Simulation summary

Formula  Space group  System  Theory  Remark  Result  lab value
Ga₂Mn₂Zr  I4/mmm, no. 139  -  r²SCAN  -  total magnetic moment per atom 0.0 Bohr magnetons per atom  -
CuSrO₂  Cmcm, no. 63  -  r²SCAN  -  maximum on-site magnetic moment 0.50 μ_B; magnetization 0.00 T; energy gain of the FM state over the most stable alternative spin configuration -87.1 meV per magnetic atom  -
SiB₂O₅  C222₁, no. 20  spin polarisation off  r2SCAN+rVV10  -  shear modulus of elasticity 18.7 GPa; Young's modulus (Y) 45.3 GPa  -
alpha-VAgO₃  C2/c, no. 15  -  r2SCAN+rVV10  -  shear modulus of elasticity 13 GPa; Young's modulus (Y) 36 GPa  -
Ag₂BaSe₂  I4₁/amd, no. 141  -  HSE  -  theoretical direct band gap 2.84 eV  -
Zr₂SrN₂S₂  Immm, no. 71  -  r²SCAN  -  formation energy per atom -2.0 eV/atom  -
ordered Ge₀.₄Si₀.₆Se  C2, no. 5  -  r2SCAN+rVV10  -  mean atomic volume 25 Å³ per atom  -
Mn4Zn3Ga  Im-3m  -  r²SCAN  -  shear modulus of elasticity 44 GPa; Young's modulus (Y) 112 GPa  -
Li2PdH2  I4/mmm  -  r²SCAN  -  bulk modulus K 48 GPa  -
V₂BaSb₂  P2₁/m, no. 11  -  r²SCAN  -  density ρ 5.80 g/cm3; E_hull (compound itself excluded from the hull) 66 meV per atom; cohesive energy (E_coh) 3.89 eV/atom; DOS(EF) 0.46 per eV per atom  -
RuFe₂Mn  P4/mmm, no. 123  -  r²SCAN  -  shear modulus of elasticity 86 GPa; Young's modulus (Y) 221 GPa  -
CdLi₂GeSe₄  Pmn2₁, no. 31  -  HSE  -  theoretical energy gap 2.5 eV  CdLi2GeSe4 (Pna21): band gap = 2.5 eV (powder, diffuse reflectance)
NbV2C2Se2  P-3m1  -  r²SCAN  -  mean atomic volume 14 Å³ per atom  -
Ca₂BaO₃  P2/m, no. 10  -  r²SCAN  -  total magnetic moment per atom 0.0 Bohr magnetons per atom  -
AlCo₂W₃  P2₁/m, no. 11  -  r²SCAN  -  density ρ 14.02 g/cm3; E_hull (compound itself excluded from the hull) 89 meV per atom; cohesive energy (E_coh) 6.25 eV/atom; DOS(EF) 0.46 per eV per atom  -
MnCdGeO₄(100)  Pnma, no. 62  -  r2SCAN+U+rVV10  -  ionization energy 5.1 eV  -
RhFe₂  P3̄m1, no. 164  -  r²SCAN  -  total magnetic moment per atom 2.3 Bohr magnetons per atom  -
Ti2Co3CuGa2  P42/mcm  temperature: 300  Boltzmann equation in PET-OMat, on a structure that the potential relaxed and DFT didn't  -  mean relative phonon linewidth at 300 K (BTE, machine-learning potential) 0.83 %; off-diagonal fraction κOD/κL at 300 K (phonon Boltzmann transport, MLFF) 4.15 %; four-phonon scattering fraction for heat-carrying phonons at 300 K (BTE, MLIP) 7.9 %; phonon mean free path at 50% cumulative lattice thermal conductivity at 300 K (BTE, machine-learning potential) 20.0 nm  -
V₈AlScK₂Si₁₅O₄₆  P1, no. 1  -  r2SCAN+U+rVV10  -  density ρ 2.28 g/cm3; E_hull (compound itself excluded from the hull) 66 meV per atom  -
Y₂Be₂B₂O₁₀H₄  P2₁, no. 4  -  HSE  -  theoretical direct band gap 6.72 eV  -
Ca3GeS2  Cmcm  (111) surface  r²SCAN  -  surface energy 0.5 J/m²  -
NiZn₃Te₅  Pbam, no. 55  -  r2SCAN+rVV10  the magnetic order is undecided  maximum on-site magnetic moment 0.55 μ_B; magnetization 0.02 T; absolute value of the spin polarization at EF 34 %; energy gain of the FM state over the most stable alternative spin configuration 0.0 meV per magnetic atom  -
Cr₃CoTe₆  P3̄1m, no. 162  -  r²SCAN  -  formation energy per atom -0.3 eV/atom  -
Th11Os8Ta2B2O20  P4/mmm  -  r²SCAN  -  density ρ 12.46 g/cm3; E_hull (compound itself excluded from the hull) 29 meV per atom; cohesive energy (E_coh) 8.02 eV/atom; DOS(EF) 0.21 per eV per atom  -
ilmenite-type BiNaO₃  -  -  G0W0 from r2SCAN (with r2SCAN's spin-orbit coupling added)  -  theoretical G0W0+SOC direct band gap 3.19 eV; theoretical Eg,dir − Eg (G0W0+SOC) 0.15 eV  -
HfAuTlO₅  P42₁2, no. 90  -  r²SCAN  -  formation energy per atom -1.6 eV/atom  -
PdRu₂Fe  P6̄m2, no. 187  -  r²SCAN  -  formation energy per atom 0.2 eV/atom  -
Sc3Ni4Pd8In  I4/mmm  -  r²SCAN  -  bulk modulus K 160 GPa  -
Fe2P-type Pt2Ge  P-62m  (20-21) surface  r²SCAN  -  surface energy 1.2 J/m²  -
Cs3Mn3InAsF9  C222  -  r²SCAN  -  maximum altermagnetic splitting ΔE_max 0.31 eV; mean altermagnetic spin-splitting energy ⟨ΔE⟩ 0.106 eV; energy by which the lowest altermagnetic ordering is favored over its best non-AM competitor 2.0 meV per magnetic atom  -
Al₃Sc₂Y₃O₁₂ garnet  -  -  r²SCAN  -  density ρ 4.46 g/cm3; E_hull (compound itself excluded from the hull) -14 meV per atom; cohesive energy (E_coh) 6.97 eV/atom  -
AlBeLiO₃  R3m, no. 160  -  r²SCAN  -  density ρ 3.29 g/cm3; E_hull (compound itself excluded from the hull) 27 meV per atom; cohesive energy (E_coh) 5.86 eV/atom  -